Simulation summary

Ti4CoCu8Al3 (#123), at 4 GPa by hybrid DFT (HSE06) (remark: doubtful: the cell isn't fully relaxed) -> average volume per atom 13 A^3/atom
BaLa2Nb2O9 (#139) by rev-vdW-DF2 -> calculated E_g^dir 1.599 eV
CrV3 (#129) by DFT (PBEsol) (remark: without LO-TO splitting) -> top zone-centre optical mode 317 1/cm
Ir2HgGa (#221) by DFT (PBEsol) -> refractive index at 193 nm 2.457
Ba4Sr6PdRh (#47) by DFT (PBEsol) -> average volume per atom 47 A^3/atom
Nb3Au2 (I4/mmm), -1.5% uniaxial strain along [001] by PET-OMAD-S (machine-learned potential) -> average volume per atom 17 A^3/atom [experiment: unstrained Nb3Au2 (I4/mmm): volume = 17.34 Å³/atom (diffraction)]
PbHgSe2 (I-42d) by DFT (r2SCAN) -> average volume per atom 35 A^3/atom
KInMo2O8 (#164) by PET-MAD-S 1.6 (machine-learned potential) -> average volume per atom 18 A^3/atom [experiment: KInMo2O8 (Pnma): volume = 15.81 Å³/atom (diffraction)]
Mn3Pd4In (#139) by DFT-LDA (remark: not the ground state) -> E_f -0.1 eV per atom
HgInAsS (#160) by DFT (r2SCAN) -> bulk elastic modulus 56 GPa
TiPtS2Se2 (#164), -0.75% biaxial strain in the (11-20) plane by optB88-vdW -> energy difference ΔE with respect to the unstrained lattice 0.656 meV/atom, mean in-plane stress (negative in compression) -0.665 GPa
CaPdP (#194), -1% biaxial strain in the (10-10) plane by DFT (r2SCAN) -> lattice parameter c 8.300 Å, density ρ 4.985 g/cc, average distance from each atom to its closest neighbor 2.598 Å, distance from calcium to the closest atom in its first coordination shell 3.116 Å, maximum first-shell bond length around calcium 3.153 Å, perpendicular strain ε_⊥ along the (10-10) normal 0.738 %